DFT results

Compound & Symmetry & Case & observed & Functional & Remark & Result \\
\hline
cubic Y$_{2}$Ni$_{2}$O$_{7}$ & No. 227 & - & - & DFT (PBEsol) & - & formation energy -2.10 eV atom⁻¹ \\
(111)-oriented silicon with 66.7% F and 33.3% H surface coverage at +1% strain & - & - & - & DFT (PBEsol) & - & grafting energy (ΔE$_{graft}$) -0.548 eV per site \\
hexagonal La$_{5}$Tl$_{3}$ & No. 193 & - & - & DFT (PBE) & - & formation energy -0.31 eV atom⁻¹ \\
deuterium in palladium containing 1000 ppm vacancies at 180 °C and −1 GPa & - & - & - & LDA & positive pressure is hydrostatic tension & energy barrier to migration 0.306 eV; binding energy to the trap 0.207 eV; apparent diffusivity (log10 of the value in m²/s) -10.48 \\
orthorhombic Nd$_{2}$O$_{2}$(CO$_{3}$) & No. 63 & - & - & r2SCAN meta-GGA & - & V/N 13.6 Å^3/atom \\
monoclinic TaON & No. 4 & - & - & r2SCAN meta-GGA & - & modulus of elasticity in shear 123 GPa; modulus of elasticity 312 GPa \\
Si3O5(O2) & P1 & - & - & r2SCAN meta-GGA & - & formation energy -2.54 eV atom⁻¹ \\
Na2CO3 & C2/m & - & density = 2510 kg/m³, or 2.51 g/cm³ (323 to 373 K), cohesive energy = 2809.5 kJ/mol (enthalpy of atomisation at 298.15 K) & r2SCAN meta-GGA & - & density 2.63 g cm⁻³; decomposition energy ΔE$_{d}$ (compound minus competing phases) -233 meV per atom; atomisation energy per atom 4.92 eV atom⁻¹ \\
rhombohedral Sc$_{2}$MgPo$_{2}$Te$_{2}$ & No. 166 & - & - & DFT (PBEsol) & - & total magnetic moment per atom 0.00 μ_B/atom \\
chalcopyrite-type ZnSiP$_{2}$ & - & (101) face & - & HSE06, with the vacuum from r²SCAN+rVV10 & - & ionisation energy calculated with HSE06 5.41 eV; E$_{vac}$ − E$_{C}$ (HSE06) 3.44 eV \\
rhombohedral TbScP$_{2}$ & No. 166 & - & - & r2SCAN meta-GGA & 4f moments left out & total magnetic moment per atom 0.00 μ_B/atom \\
tetragonal Eu$_{2}$BrClF$_{2}$ & No. 99 & - & - & r2SCAN meta-GGA & the magnetic order is undecided & site magnetic moment (max.) 6.78 μ_B; magnetization 1.32 T; energy gain of the FM state over the most stable alternative spin configuration 0.0 meV per magnetic atom \\
triclinic ReTeSe & No. 2 & H interstitial ($\mathrm{H_{i}}$) & - & r²SCAN+rVV10, against HSE06's band edges & - & defect donor level below the conduction band edge 0.13 eV; acceptor level of interstitial hydrogen above the valence-band maximum 1.07 eV; trap depth of the deepest defect level, relative to the nearest band edge 0.13 eV \\
orthorhombic CeTaC$_{2}$ & No. 59 & - & - & r2SCAN meta-GGA & - & formation energy -0.46 eV atom⁻¹ \\
rhombohedral RbGdO$_{2}$ & No. 166 & - & - & r2SCAN meta-GGA & - & site magnetic moment (max.) 6.87 μ_B; magnetization 0.00 T; energy gain of the FM state over the most stable alternative spin configuration -4 meV per magnetic atom \\
cubic Y$_{3}$InO$_{6}$ & No. 206 & - & Y1.5In0.5O3 (alloy, Ia-3): band gap = 4.7 eV (film, UV-vis transmission) & r2SCAN meta-GGA & - & theoretical electronic band gap 2.99 eV \\
orthorhombic Al$_{2}$TeSe$_{2}$ & No. 44 & - & - & HSE06+D3 & - & formation energy -0.77 eV atom⁻¹ \\
tetragonal LiPdH & No. 123 & - & - & r2SCAN meta-GGA & - & V/N 10.1 Å^3/atom \\
trigonal NaAgSc$_{2}$O$_{4}$ & No. 164 & - & - & r2SCAN meta-GGA & - & theoretical smallest direct band-gap energy E$_{g}$,dir 3.55 eV \\
YY[Co(CN)$_{6}$]2 & - & - & - & PBE-D3 & - & E$_{b}$(H$_{2}$) 12.2 kJ mol⁻¹; largest cavity diameter 4.38 Å \\
GdSBr & Pmmn & - & - & r²SCAN with spin-orbit coupling in second variation & - & orbital magnetic moment of the most magnetic atom (r2SCAN) 0.014 μ_B \\
LuCs₃As₂ & Immm & (101) facet & - & r²SCAN+rVV10 & perhaps lowered by a distortion & surface formation energy 0.18 J/m^2 \\
CuInSe$_{2}$ with 10^18 zinc dopant atoms per cubic centimetre, synthesized at 600 °C with the anion share set to 0.4 and the copper share to 0.8 & - & - & - & r²SCAN & - & log₁₀(p/cm⁻³) 20.35; acceptor depth 0.0386 eV; dopant chemical potential relative to saturation -0.569 eV \\
monoclinic RbI$_{5}$ & No. 9 & no spin & - & r²SCAN+rVV10 & - & density 4.31 g cm⁻³; atomisation energy per atom 1.91 eV atom⁻¹ \\
triclinic K$_{3}$Na$_{2}$AlO$_{4}$ & No. 1 & - & - & r2SCAN meta-GGA & - & formation energy -1.91 eV atom⁻¹ \\
NiSi$_{2}$ in the type-B orientation on silicon with a substrate doping of 2 × 10²⁰ cm⁻³ & - & - & - & PBE & - & n-type Schottky barrier height 0.461 eV; separation work 2.28 J/m^2; depth of the Fermi energy within the bands of the slab itself 0.00 eV; log10 specific contact resistivity, p-type -8.89 Ω cm² \\
Ca2BeSi2O7 & P-421m & - & volume = 11.50 Å³/atom (diffraction) & r2SCAN meta-GGA & - & V/N 11.4 Å^3/atom \\
monoclinic LuBiO$_{4}$ & No. 10 & - & - & r²SCAN+rVV10 & - & V/N 14.7 Å^3/atom \\
cubic ThIr & No. 221 & (210) face & - & DFT (PBE) & perhaps lowered by a distortion & surface formation energy 0.96 J/m^2 \\
SiGe on Ge at −2.5% strain, with Si–Si pairs & - & - & - & r²SCAN & positive if it keeps its carrier in the second material & VBO 0.382 eV; CBO -0.104 eV \\
orthorhombic Ni$_{4}$CdB$_{4}$ & No. 59 & - & - & r2SCAN meta-GGA & - & formation energy -0.18 eV atom⁻¹ \\
ZrTeSe & P3m1 & - & - & optB86b-vdW & - & formation energy -1.12 eV atom⁻¹ \\